Crystal, Space group, Case, Theory, Remark, Result, experiment
orthorhombic Fe₄Si₃Ge₃, "C222, no. 21", uniaxial strain ε = +1.5% along [001], DFT (PBEsol), -, "energy relative to the unstrained cell 2.001 meV/atom; uniaxial stress, positive in tension 3.463 GPa", -
Cd5ZnSSe5, P3m1, -2% biaxial strain in the (0001) plane, DFT (PBEsol), -, computed band gap 0.43 eV, -
monoclinic Cs₄NiO₄, "C2/m, no. 12", -, PET-OMat-S (machine-learned potential), doubtful: it relaxed to a cell whose proportions differ from the given one's by over 8%, volume 26.0 Å³ per atom, -
cubic RhCoCdAl, "F4̄3m, no. 216", -, DFT (PBEsol), -, elastic constant C44 78.32 GPa; Poisson's ratio (Hill average) 0.342; longitudinal speed of sound in a polycrystal 5.391 km/s; transverse speed of sound in a polycrystal 2.641 km/s; elastic Debye temperature 367.5 K, -
tetragonal YNbO₄, -, at 6 gigapascals, HSE06 hybrid DFT, -, computed smallest direct gap 5.777 eV, YNbO4 (C2/c) at ambient pressure: band gap = 4.1 eV
InGaS3, P61, +2% biaxial strain in the (0001) plane, M06-2X, -, computed smallest direct gap 5.708 eV, unstrained InGaS3 (P61): band gap = 2.73 eV (imaging spectroscopic ellipsometry)
monoclinic AlCu₆, "C2/m, no. 12", -, DFT (PBEsol), -, mean distance from the Al site to its 12 nearest neighbours 2.567 Å, -
triclinic C₂₂H₂₄S₂, "P1̄, no. 2", at 2 gigapascals, MACE-MPA-0+D3(BJ) (machine-learned potential), -, volume 8.8 Å³ per atom, "C22H24S2 (P-1) at ambient pressure: volume = 9.79 Å³/atom (300 K, diffraction)"
tetragonal Cu₂MnHfS₄, "I4̄2m, no. 121", (010) plane strained biaxially by +1%, r2SCAN+rVV10, -, electron effective mass 1.11 electron masses, -
trigonal Pb₅CdSeTe₅, "P3m1, no. 156", (0001) plane strained biaxially by -1.6%, DFT (PBEsol), -, "hole mass (harmonic mean over directions) 0.187 m_e; energy relative to the unstrained cell 3.297 meV/atom; mean in-plane stress, positive in tension -1.045 GPa", -
Ba2MnB2O6, C2/m, spins ferromagnetic, MS1, -, computed band gap 2.90 eV, -
monoclinic CuNi₂Se₄, "C2/m, no. 12", -, PBEsol+DMFT, -, largest lasting moment of a d shell in the paramagnet 0.143 μB; largest instantaneous moment of a d shell 1.093 μB; mass enhancement of the quasiparticles 1.205, -